Simulation summary

HfZrC2 in R-3m, P atom occupying a C lattice site, 1/14 substitution; r2SCAN; density of states within about 0.4 eV of the Fermi energy 0.140 states/eV per atom
MoN (molybdenum mononitride) in P6_3/mmc, neutral Mo vacancy defect (site 2 of 2), calculated in a cell of 32 atoms; PBE; density of states within about 0.4 eV of the Fermi energy 0.412 states/eV per atom
B2 nickel monoaluminide in Pm-3m; PBE; density of states within about 0.4 eV of the Fermi energy 0.428 states/eV per atom
In2CO in R3m, P atom occupying an O lattice site, 1/7 substitution; r2SCAN; density of states within about 0.4 eV of the Fermi energy 0.154 states/eV per atom
GaAl2 in C2/m, neutral Ga vacancy defect, calculated in a cell of 36 atoms; PBEsol; density of states within about 0.4 eV of the Fermi energy 0.395 states/eV per atom
Co3NiSi8 in Pm-3m, neutral Si-on-Co antisite, calculated in a cell of 24 atoms; LAK; density of states within about 0.4 eV of the Fermi energy 0.210 states/eV per atom
Ga2NAs in R3m; LDA; density of states within about 0.4 eV of the Fermi energy 0.136 states/eV per atom
NbMoSe4 in P-6m2, neutral Se vacancy defect (next to 3 Mo), calculated in a cell of 24 atoms; PBE; density of states within about 0.4 eV of the Fermi energy 0.497 states/eV per atom
Ag2Ta2S3Te3 in Amm2, Pb atom occupying an Ag lattice site, 1/6 substitution; r2SCAN; density of states within about 0.4 eV of the Fermi energy 0.197 states/eV per atom
In2SeS in P4/mmm; LDA; density of states within about 0.4 eV of the Fermi energy 0.455 states/eV per atom; maximum phonon frequency at Γ (simulation cell) 183.1 cm^-1
TaRu2Al in P4/mmm, Sn atom occupying an Al lattice site, 1/8 substitution; r2SCAN (remark: doubtful); density of states within about 0.4 eV of the Fermi energy 0.315 states/eV per atom
MnCoP in Pnma; PBEsol; density of states within about 0.4 eV of the Fermi energy 0.540 states/eV per atom; spin polarization near E_F -15.52 %; maximum local spin moment 2.579 μ_B
hcp Ni in P63/mmc; PBE; density of states within about 0.4 eV of the Fermi energy 1.654 states/eV per atom; spin polarization near E_F -69.32 %; maximum local spin moment 0.650 μ_B; vs measured: Ni (Fm-3m): ordered moment 0.6 μB (for Ni, reduced to saturation at 0 K)
PtPdSi2 in P2_1/m, neutral Pd vacancy defect, calculated in a cell of 32 atoms; PBE; density of states within about 0.4 eV of the Fermi energy 0.255 states/eV per atom
SnSb2S2Te2 in R-3m, neutral Sb vacancy, 28-atom cell; LDA; density of states within about 0.4 eV of the Fermi energy 0.385 states/eV per atom
anti-rutile dititanium nitride; r2SCAN; density of states within about 0.4 eV of the Fermi energy 0.470 states/eV per atom
fcc scandium, substitutional Hf, 1/27 substitution; r²SCAN+SOC; density of states within about 0.4 eV of the Fermi energy 1.718 states/eV per atom
Ta2NbN3 in P-62c, neutral Ta-on-Nb antisite, calculated in a cell of 36 atoms; PBEsol; density of states within about 0.4 eV of the Fermi energy 0.114 states/eV per atom
MoSeTe in Pm; r²SCAN+D3(BJ); density of states within about 0.4 eV of the Fermi energy 0.294 states/eV per atom
BaTiTe3 in P63/mmc; LAK; density of states within about 0.4 eV of the Fermi energy 0.365 states/eV per atom
TaIrO4 in Pmn2_1, Ti atom occupying a Ta lattice site, 1/4 substitution; vdW-DF-cx; density of states within about 0.4 eV of the Fermi energy 0.353 states/eV per atom
R8 Ge in R-3, neutral Ge interstitial, 32-atom cell; PBEsol; density of states within about 0.4 eV of the Fermi energy 0.268 states/eV per atom
SnSi2Ge3 in P3m1, Bi substituting for Si (site 2 of 2), 1 in 8; PBE; density of states within about 0.4 eV of the Fermi energy 0.154 states/eV per atom
FePtSb in P-62m; PBEsol; density of states within about 0.4 eV of the Fermi energy 1.145 states/eV per atom; spin polarization near E_F -61.11 %; maximum local spin moment 2.582 μ_B
Si4Ge3C in P-43m, N atom occupying a Ge lattice site, 1/12 substitution; PBEsol; density of states within about 0.4 eV of the Fermi energy 0.163 states/eV per atom
Ti5C2N3 in R-3m, neutral Ti vacancy defect (site 2 of 3), calculated in a cell of 40 atoms; PBEsol; density of states within about 0.4 eV of the Fermi energy 0.267 states/eV per atom
SnPtS2Se2 in P-3m1; PBE+D3(BJ); density of states within about 0.4 eV of the Fermi energy 0.172 states/eV per atom
SnGe in R-3m, Ga atom occupying a Sn lattice site, 1/14 substitution; PBEsol; density of states within about 0.4 eV of the Fermi energy 0.130 states/eV per atom
Cu2MnNiAs2 in P2_1/m; LDA; density of states within about 0.4 eV of the Fermi energy 0.531 states/eV per atom; spin polarization near E_F 2.76 %; maximum local spin moment 3.216 μ_B
AuSn2 in Pbca, neutral Sn-on-Au antisite, 24-atom cell; LAK; density of states within about 0.4 eV of the Fermi energy 0.317 states/eV per atom
ZrTiCoSi2 in I-4m2; PBEsol; density of states within about 0.4 eV of the Fermi energy 0.864 states/eV per atom; spin polarization near E_F 19.28 %; maximum local spin moment 0.588 μ_B
Ba4FeNiO8 in Pc, neutral O vacancy defect (site 8 of 8), calculated in a cell of 28 atoms; PBE; density of states within about 0.4 eV of the Fermi energy 0.285 states/eV per atom; spin polarization near E_F 20.95 %; net magnetic moment of the simulation cell (spin only) 12.2 μ_B; maximum local spin moment 2.599 μ_B